Ti2V2C3 (C2/m) (under biaxial strain of -1.5% in the (001) plane) was studied in r2SCAN meta-GGA, where its cell volume per atom equals 10.6 Å³ per atom.
Within r2SCAN meta-GGA, Pd2AuTl (P42/mmc) (at 2 gigapascals) is found to have a cell volume per atom of 17.2 Å³ per atom.
Within BLYP, Cd4Zn4Se7Te (P3m1) is found to have a cell volume per atom of 28.4 Å³ per atom.
Within MACE-MPA-0 (machine-learned potential), CoAg6Al (P4/mmm) (under biaxial strain of +2.25% in the (001) plane) is found to have a cell volume per atom of 16.9 Å³ per atom.
Y2PtPd3 (R-3m) was studied in DFT (PBEsol), where its cell volume per atom equals 18.2 Å³ per atom.
Within HSE06 hybrid DFT, Zr2CrWTa4C8 (P-1) (under biaxial strain of -3% in the (001) plane) is found to have a cell volume per atom of 10.7 Å³ per atom.
Within HSE06 hybrid DFT, MnCoSn (Cmcm) (remark: doubtful: it relaxed to a cell whose proportions differ from the given one's by over 8%) is found to have a cell volume per atom of 17.0 Å³ per atom.
Al3B3Sb4As2 (P3m1) was studied in PET-OMAD-S (machine-learned potential), where its cell volume per atom equals 21.4 Å³ per atom.
Within MACE-MPA-0 (machine-learned potential), V2MoAl (P42/mmc) (-1% [110] uniaxial strain) is found to have a cell volume per atom of 14.4 Å³ per atom.
Within r2SCAN meta-GGA, V3Au (Pm-3m) is found to have a cell volume per atom of 14.3 Å³ per atom. When it is measured, the volume is 15.57 Å³/atom (diffraction).
Within DFT (PBEsol), Nb4Ta3Mo2 (P-3m1) is found to have a cell volume per atom of 17.0 Å³ per atom.
Hf2ZrSnO8 (P-42m) was studied in AM05, where its cell volume per atom equals 11.0 Å³ per atom.